Computed values

RhIrMg4Ge2 (P-6m2) by PET-OMat-S (machine-learned potential) => elastic stiffness constant C44 53.55 GPa, Poisson's ratio (Voigt–Reuss–Hill average) 0.262, vL (polycrystal) 5.093 km s⁻¹, polycrystalline transverse sound velocity 2.894 km s⁻¹, Debye temperature derived from elastic moduli 367.9 K
TiZr2Mg2 (I4/mmm) by PET-MAD-S 1.6 (machine-learned potential) => elastic stiffness constant C44 47.58 GPa, Poisson's ratio (Voigt–Reuss–Hill average) 0.359, vL (polycrystal) 4.537 km s⁻¹, polycrystalline transverse sound velocity 2.127 km s⁻¹, Debye temperature derived from elastic moduli 255.4 K
Mo2Ta (P4/mmm) by SevenNet-0 (machine-learned potential) => elastic stiffness constant C44 21.27 GPa, Poisson's ratio (Voigt–Reuss–Hill average) 0.436, vL (polycrystal) 4.642 km s⁻¹, polycrystalline transverse sound velocity 1.559 km s⁻¹, Debye temperature derived from elastic moduli 206.5 K
Rh2LaSbAs (P4/nmm) by PET-OMat-S (machine-learned potential) => elastic stiffness constant C44 43.57 GPa, Poisson's ratio (Voigt–Reuss–Hill average) 0.360, vL (polycrystal) 4.348 km s⁻¹, polycrystalline transverse sound velocity 2.033 km s⁻¹, Debye temperature derived from elastic moduli 248.9 K
GaP (gallium monophosphide) (P42/mnm) by DFT (r2SCAN) => elastic stiffness constant C44 44.87 GPa, Poisson's ratio (Voigt–Reuss–Hill average) 0.278, estimated Vickers hardness (empirical correlation) 6.404 GPa, vL (polycrystal) 5.938 km s⁻¹, polycrystalline transverse sound velocity 3.292 km s⁻¹, Debye temperature derived from elastic moduli 393.5 K [expt.: GaP (F-43m): Poisson's ratio 0.305 (298 K), nanoindentation hardness 11 GPa (Berkovich tip), longitudinal speed of sound 6.32 km/s (298 K), transverse speed of sound 3.75 km/s, Debye temperature 446 K (300 K)]
ZrHfO (P3m1) by MACE-MPA-0 (machine-learned potential) => elastic stiffness constant C44 77.68 GPa, Poisson's ratio (Voigt–Reuss–Hill average) 0.323, vL (polycrystal) 5.214 km s⁻¹, polycrystalline transverse sound velocity 2.667 km s⁻¹, Debye temperature derived from elastic moduli 354.6 K
In5NP2Sb2 (R3m) by PET-OMat-S (machine-learned potential) => elastic stiffness constant C44 18.61 GPa, Poisson's ratio (Voigt–Reuss–Hill average) 0.330, estimated Vickers hardness (empirical correlation) 2.730 GPa, vL (polycrystal) 3.658 km s⁻¹, polycrystalline transverse sound velocity 1.845 km s⁻¹, Debye temperature derived from elastic moduli 203.0 K
AlIr3V2 (P4/mmm) by SevenNet-0 (machine-learned potential) => elastic stiffness constant C44 87.50 GPa, Poisson's ratio (Voigt–Reuss–Hill average) 0.414, vL (polycrystal) 4.580 km s⁻¹, polycrystalline transverse sound velocity 1.756 km s⁻¹, Debye temperature derived from elastic moduli 246.5 K
Al3CuNiCo (P4mm) by MACE-MPA-0 (machine-learned potential) => elastic stiffness constant C44 107.5 GPa, Poisson's ratio (Voigt–Reuss–Hill average) 0.310, vL (polycrystal) 6.555 km s⁻¹, polycrystalline transverse sound velocity 3.442 km s⁻¹, Debye temperature derived from elastic moduli 498.2 K
Ru2CaS6 (P-31m) by SevenNet-0 (machine-learned potential) => elastic stiffness constant C44 27.00 GPa, maximum phonon frequency at Γ (simulation cell) 359.3 cm^-1, Poisson's ratio (Voigt–Reuss–Hill average) 0.348, vL (polycrystal) 5.358 km s⁻¹, polycrystalline transverse sound velocity 2.588 km s⁻¹, Debye temperature derived from elastic moduli 325.0 K
V2KBr6 (P-31m) by SevenNet-0 (machine-learned potential) => elastic stiffness constant C44 4.78 GPa, maximum phonon frequency at Γ (simulation cell) 229.9 cm^-1, Poisson's ratio (Voigt–Reuss–Hill average) 0.336, vL (polycrystal) 2.554 km s⁻¹, polycrystalline transverse sound velocity 1.268 km s⁻¹, Debye temperature derived from elastic moduli 132.7 K
ZnCa4O5 (I4) by rigid-ion Morse (force field) => elastic stiffness constant C44 50.54 GPa, Poisson's ratio (Voigt–Reuss–Hill average) 0.261, vL (polycrystal) 7.268 km s⁻¹, polycrystalline transverse sound velocity 4.131 km s⁻¹, Debye temperature derived from elastic moduli 583.8 K